First-principles data

Q: What does PBE+U give for EuV6Ge6 (P6/mmm)?
A: The lattice constant a is 5.293 Å and the c lattice constant is 8.524 Å.

Task: estimate the r2SCAN result for cubic KCdF3 (Pm-3m).
Answer: lattice constant a 4.386 Å, density 4.104 g/cm3 and mean nearest-neighbor separation 2.374 Å

Task: estimate the PBE result for NbMoN2 (P-3m1) (+1.6% biaxial strain in the (0001) plane).
Answer: lattice constant a 2.942 Å, c lattice constant 5.724 Å, density 8.393 g/cm3, mean nearest-neighbor separation 2.213 Å, minimum distance from Mo to its nearest neighbors 2.206 Å and d_max from Mo to its first coordination shell 2.206 Å

Q: What does PBE+D3(BJ) give for MoSeTe (P3m1) (biaxial ε∥ = -1.5%, (0001) plane)?
A: The lattice constant a is 3.334 Å, the c lattice constant is 26.60 Å, the density is 7.846 g/cm3, the mean nearest-neighbor separation is 2.602 Å, the minimum distance from Mo to its nearest neighbors is 2.530 Å and the d_max from Mo to its first coordination shell is 2.702 Å.

Task: estimate the PBEsol result for CaCd2PSb (P3m1).
Answer: lattice constant a 4.443 Å, c lattice constant 7.233 Å, density 5.608 g/cm3 and mean nearest-neighbor separation 2.782 Å

When unstrained BaNi2As2 (I4/mmm) is measured, a = 4.144, c = 11.633 Å (powder XRD).
Task: estimate the PBEsol result for tetragonal BaNi2As2 (I4/mmm) (+2.25% biaxial strain in the (001) plane).
Answer: lattice constant a 4.178 Å, c lattice constant 11.29 Å, density 6.819 g/cm3, mean nearest-neighbor separation 2.566 Å, minimum distance from Ba to its nearest neighbors 3.432 Å and d_max from Ba to its first coordination shell 3.511 Å

Task: estimate the PBE+U result for SrTlMn2F7 (Imma).
Answer: lattice constant a 7.734 Å, cell length b 8.202 Å and c lattice constant 11.38 Å

Task: estimate the PBE+U result for SrVSi3O9 (P-6c2).
Answer: lattice constant a 6.574 Å and c lattice constant 9.827 Å

Q: What does PBE give for ZrTaCSi (R3m)?
A: The lattice constant a is 3.226 Å, the c lattice constant is 20.13 Å, the density is 8.575 g/cm3, the mean nearest-neighbor separation is 2.356 Å, the minimum distance from Zr to its nearest neighbors is 2.293 Å and the d_max from Zr to its first coordination shell is 2.293 Å.

Experimentally, unstrained Ta2O5 (L (β), orthorhombic, P21212) has a density of 8.31 g/cm³ (11-fold superstructure cell, X-ray density).
Task: estimate the PBEsol result for Ta2O5 (Pmmn) (+2.4% biaxial strain in the (001) plane).
Answer: lattice constant a 3.937 Å, cell length b 13.33 Å, c lattice constant 3.856 Å, density 7.253 g/cm3, mean nearest-neighbor separation 1.962 Å and minimum distance from Ta to its nearest neighbors 1.928 Å

Task: estimate the PBE+U result for Mg2Mn2OF6 (Fd-3m).
Answer: lattice constant a 10.11 Å

Task: estimate the PBEsol result for HfTi3Se5O3 (Pmm2).
Answer: lattice constant a 3.264 Å, cell length b 8.800 Å, c lattice constant 7.804 Å, density 5.668 g/cm3, mean nearest-neighbor separation 2.153 Å and minimum distance from Hf to its nearest neighbors 2.027 Å

Task: estimate the PBEsol result for CoPdGe2 (Pmn21) (+1.5% [100] uniaxial strain).
Answer: lattice constant a 3.453 Å, cell length b 5.457 Å, c lattice constant 6.071 Å, density 9.018 g/cm3, mean nearest-neighbor separation 2.383 Å and minimum distance from Pd to its nearest neighbors 2.376 Å

Q: What does PBEsol give for YBaCuRuO5 (P4mm) (biaxial ε∥ = -0.8%, (001) plane)?
A: The lattice constant a is 3.870 Å, the c lattice constant is 7.514 Å, the density is 6.949 g/cm3, the mean nearest-neighbor separation is 2.079 Å, the minimum distance from Y to its nearest neighbors is 2.332 Å and the d_max from Y to its first coordination shell is 2.464 Å.

Q: What does PBE give for Be3Zn3S4Se2 (Cm) (+1% uniaxial strain along [001])?
A: The lattice constant a is 6.454 Å, the cell length b is 11.13 Å, the c lattice constant is 6.518 Å, the density is 3.841 g/cm3, the mean nearest-neighbor separation is 2.194 Å and the minimum distance from S to its nearest neighbors is 2.099 Å.

When unstrained CuGaO2 (R-3m) is measured, the density is 6.034 g/cm³ (X-ray).
Q: What does rev-vdW-DF2 give for copper gallium oxide (Cmc21) (biaxial ε∥ = +0.75%, (001) plane)?
A: The lattice constant a is 3.249 Å, the cell length b is 5.629 Å, the c lattice constant is 10.63 Å, the density is 5.649 g/cm3, the mean nearest-neighbor separation is 1.911 Å and the minimum distance from O to its nearest neighbors is 1.838 Å.

In experiments on TiSe2 (CdI2 type, P-3m1) at ambient pressure, a = 3.54 Å. In experiments on TiSe2 (hexagonal, P-3m1) at ambient pressure, the density is 5.26 g/cm³.
Q: What does PBE+D3(BJ) give for 1T-titanium diselenide (under 2 GPa pressure)?
A: The lattice constant a is 3.446 Å, the c lattice constant is 5.744 Å, the density is 5.786 g/cm3, the mean nearest-neighbor separation is 2.528 Å and the minimum nearest-neighbour distance for Ti is 2.528 Å.

Task: estimate the r2SCAN result for TaNb5Sb6 (Cm).
Answer: lattice constant a 12.81 Å, cell length b 3.718 Å, c lattice constant 11.20 Å, density 8.959 g/cm3, mean nearest-neighbor separation 2.794 Å and cell angle beta (conventional cell) 107.0 °

Q: What does PBE+U give for NaMn2Ga3O8 (Pmna)?
A: The lattice constant a is 5.873 Å, the cell length b is 6.115 Å and the c lattice constant is 8.752 Å.

Q: What does PBEsol give for Ba2ZrPbO6 (Fm-3m) (biaxial ε∥ = +1%, (111) plane)?
A: The lattice constant a is 8.483 Å, the density is 7.280 g/cm3, the mean nearest-neighbor separation is 2.267 Å, the minimum distance from Ba to its nearest neighbors is 2.977 Å, the d_max from Ba to its first coordination shell is 3.017 Å and the strain along the (111) plane normal is -0.776 %.

As measured, unstrained Nb3Sb (β-W, Pm-3n) has a = 5.264 Å and a density of 9.126 g/cm³.
Task: estimate the r2SCAN result for Cr3Si-type Nb3Sb (biaxial ε∥ = -1%, (111) plane).
Answer: lattice constant a 5.263 Å, density 9.127 g/cm3, mean nearest-neighbor separation 2.707 Å, minimum distance from Nb to its nearest neighbors 2.631 Å, d_max from Nb to its first coordination shell 3.264 Å and strain along the (111) plane normal 0.966 %

Task: estimate the PBE result for CsInHf2O6 (P4/mmm) (under 3 GPa pressure).
Answer: lattice constant a 4.146 Å, c lattice constant 8.143 Å, density 8.314 g/cm3, mean nearest-neighbor separation 2.200 Å, minimum distance from O to its nearest neighbors 1.976 Å and d_max from O to its first coordination shell 2.095 Å

Q: What does LDA give for a two-dimensional crystal of tungsten disulphide?
A: The lattice constant a is 3.130 Å, the mean nearest-neighbor separation is 2.390 Å and the z_max − z_min of the atomic positions is 3.128 Å.

Experiment gives GeSe (Fm-3m) a = 5.73 Å (high-temperature cubic B1). Experiment gives GeSe (Pnma) a density of 5.6 g/cm³.
Task: estimate the PBEsol result for rock salt germanium monoselenide (Fm-3m).
Answer: lattice constant a 5.561 Å, density 5.856 g/cm3 and mean nearest-neighbor separation 2.780 Å

Task: estimate the PBE+U result for Gd2Ni4Si5 (Cmcm).
Answer: lattice constant a 10.34 Å, cell length b 6.258 Å and c lattice constant 10.56 Å

Task: estimate the PBEsol result for InGaP2 (P3m1).
Answer: lattice constant a 3.984 Å, c lattice constant 6.590 Å, density 4.518 g/cm3, mean nearest-neighbor separation 2.405 Å, minimum distance from In to its nearest neighbors 2.491 Å and d_max from In to its first coordination shell 2.542 Å

Task: estimate the PBE+U result for RbK2CrF6 (Fm-3m).
Answer: lattice constant a 9.134 Å

Q: What does PBEsol give for MgCd2Zn3O6 (Cm) (-3% [001] uniaxial strain)?
A: The lattice constant a is 12.53 Å, the cell length b is 3.365 Å, the c lattice constant is 7.745 Å, the density is 5.700 g/cm3, the mean nearest-neighbor separation is 2.002 Å and the minimum distance from Cd to its nearest neighbors is 2.150 Å.

Q: What does PBE give for CoNi3Si8 (Cmmm)?
A: The lattice constant a is 7.648 Å, the cell length b is 10.79 Å, the c lattice constant is 3.830 Å, the density is 4.830 g/cm3, the mean nearest-neighbor separation is 2.323 Å and the minimum distance from Si to its nearest neighbors is 2.310 Å.

Task: estimate the PBE result for Al3GaAs4 (P-43m).
Answer: lattice constant a 5.743 Å, density 3.947 g/cm3, mean nearest-neighbor separation 2.485 Å, minimum distance from Ga to its nearest neighbors 2.500 Å and d_max from Ga to its first coordination shell 2.500 Å

Q: What does PBE give for Hf3CN2 (P-3m1) (biaxial ε∥ = -0.8%, (0001) plane)?
A: The lattice constant a is 3.222 Å, the c lattice constant is 7.977 Å, the density is 13.33 g/cm3, the mean nearest-neighbor separation is 2.268 Å, the minimum distance from N to its nearest neighbors is 2.263 Å and the d_max from N to its first coordination shell is 2.324 Å.

Measurements on Pr3MnBi5 (P63/mcm) find a = 9.585, c = 6.431 Å (193 K, diffraction).
Q: What does PBE give for Pr3MnBi5 (P63/mcm)?
A: The lattice constant a is 9.693 Å and the c lattice constant is 6.580 Å.